Calculated properties

hcp Ni (P6₃/mmc) | PBEsol | volume per atom 10.4 Å³ per atom; vs expt.: Ni (Fm-3m): volume = 10.94 Å³/atom (293 K, diffraction)
LaCuSi (P63/mmc) | PBEsol | volume per atom 20.7 Å³ per atom; vs expt.: volume = 21.41 Å³/atom (diffraction)